Simulation summary

Al1 Au1 Ta1 (No. 129), (100) slab, 8.5 Å film by HSE12s → calculated band gap 0.00 eV
α-gallium oxide, (11-20) slab, 5.0 Å film by HISS → calculated band gap 4.23 eV; vs lab value: bulk Ga2O3 (α, corundum, R-3c): band gap = 5.1 eV
Pd1 Se4 Sn1 (No. 14) by DFT-PBEsol → calculated band gap 0.00 eV
Co3 Ir1 La2 (No. 166) by DFT-PBEsol → calculated band gap 0.00 eV
Hf2 V1 Zn1 (No. 123), (110) slab, 16.2 Å film by DFT-HSE06 → calculated band gap 0.00 eV
bismuthinite (Bi2S3) (Pnma) by HSE06+D3 → calculated band gap 2.12 eV; vs lab value: optical gap = 1.26 eV (at room temperature, by diffuse reflectance, on a powder)
Rb1 S2 Sc1 (No. 166) by HISS → calculated band gap 3.30 eV
AgIn5, (110) film, about 9 Å thick, with Cd for the outermost In by DFT-HSE06 → calculated band gap 0.00 eV
Cr1 Ir5 V4 (No. 123), (110) slab, 7.6 Å film by PBEsol+DMFT → calculated band gap 0.00 eV
GdVO4, (100) film, about 7 Å thick, with Se for the outermost O by DFT-HSE06 → calculated band gap 1.76 eV
Cu1 Ni5 (No. 123) by PBEsol+DMFT → calculated band gap 0.00 eV
Ti4InGeN2 (P-6m2) by vdW-DF3-opt1 → calculated band gap 0.00 eV
Cs1 Fe1 H4 Rb1 (No. 119) by DFT-r2SCAN (remark: doubtful) → calculated band gap 0.00 eV
Cl1 Lu1 O3 Se1 (No. 62) by HISS → calculated band gap 6.88 eV
Al2 Mg1 Pt4 Y1 (No. 166), (11-20) slab, 10.7 Å film by r2SCAN+D3(BJ)-ATM → calculated band gap 0.00 eV
Hf1 S6 V1 Zr1 (No. 8) by HSEsol (remark: doubtful) → calculated band gap 0.69 eV
In3 Ru1, slab model of the (100) surface, about 7 Å thick, with Pb for the outermost In by DFT-HSE06 → calculated band gap 0.00 eV
cadmium metastannate (No. 62), (100) slab, 8.4 Å film by DFT-HSE06 → calculated band gap 2.38 eV; vs lab value: bulk CdSnO3 (Pnma): band gap = 3.0 eV (powder)
C1 Ga2 Ta4, slab model of the (100) surface, about 7 Å thick (on the ordered crystal's own axes) by DFT-HSE06 → calculated band gap 0.00 eV
Ag2 Ca1 Ge1 S4 (No. 23) by HSEsol → calculated band gap 1.22 eV
F8 Fe2 Mn1 (No. 121) by DFT-HSE06 (remark: not the ground state) → calculated band gap 3.13 eV
double perovskite In2MnNiO6, (010) slab, 5.3 Å film by PBEsol+DMFT → calculated band gap 1.53 eV
Hf3Ru3Ge2Si (P-62m) by HISS → calculated band gap 0.00 eV
molybdenum disilicide, slab model of the (101) surface, about 12 Å thick by DFT-HSE06 → calculated band gap 0.00 eV
europium(II) iodide (No. 61), (010) slab, 14.8 Å film by HSEsol → calculated band gap 3.26 eV
La6Sn3O2 (I4/mmm), (101) surface, 9.5 Å film by DFT-PBEsol → calculated band gap 0.00 eV
Ir1 Ta1 Ti2 (No. 123), (110) slab, 6.5 Å film by DFT-r2SCAN → calculated band gap 0.00 eV
Ni1 Si2 Ti1, slab model of the (100) surface, about 11 Å thick (on the ordered crystal's own axes), with Zr for the outermost Ti by DFT-HSE06 → calculated band gap 0.00 eV
In2 La1 Rh1 (No. 63), (001) slab, 4.0 Å film by HISS → calculated band gap 0.00 eV
Ba1 Pd1 Sn3 (No. 107) by DFT-HSE06 → calculated band gap 0.00 eV
Cl6 Ge1 Li2 Pb1 (No. 146) by DFT-PBEsol → calculated band gap 3.46 eV
copper(III) oxide (No. 43), (010) slab, 11.9 Å film by HISS → calculated band gap 1.99 eV